DFT results

WV₂O₈ (No. 8) by r2SCAN -> E_form -2.35 eV atom⁻¹
CuLuB₅O₁₀ (No. 72) by r2SCAN -> computed minimum vertical gap between the valence and conduction bands 1.81 eV
lithium lutetium silicate (LiLuSiO₄) (No. 62) by HSE06 -> atomic volume 11.7 Å³/atom
double perovskite barium calcium tungstate (No. 225) by HSE06 -> computed energy gap 4.32 eV; vs measured: Ba2CaWO6 (I4/m): band gap = 3.6 eV (powder, diffuse reflectance)
WCuCsSe₄ (No. 82) by PBE -> atomic volume 31.9 Å³/atom
zircon dysprosium vanadate by G0W0@r2SCAN (remark: 4f levels left out) -> minimum direct gap from r²SCAN-based G₀W₀ 5.20 eV, Eg,dir − Eg (G0W0 on r2SCAN) 0.00 eV; vs measured: optical gap = 3.72 eV (roughly, at an unstated temperature, by diffuse reflectance, on a polycrystal)
Ni₄Li₃F₁₈ (No. 150) by r2SCAN+U -> calculated density 3.80 g/cc, ΔE vs. competing phases 66 meV atom⁻¹, density of states at the Fermi level 0.51 per eV per atom
TlRu₂La₅ (No. 140) by PBE -> calculated density 7.76 g/cc, ΔE vs. competing phases -28 meV atom⁻¹, cohesive energy (E_coh) 4.91 eV atom⁻¹, density of states at the Fermi level 1.10 per eV per atom
mercuric oxide (HgO) (No. 73) by r2SCAN+D4 -> calculated density 10.49 g/cc; vs measured: HgO (montroydite, orthorhombic, Pnma): density = 11.14 g/cm³
SnIn₄TeS₄ (No. 160) by HSE06 -> computed minimum vertical gap between the valence and conduction bands 0.58 eV
PaCsSe₃ (No. 62) by HSE06 -> computed minimum vertical gap between the valence and conduction bands 2.39 eV
SrHfAs2 (R-3m) by r2SCAN -> E_form -1.33 eV atom⁻¹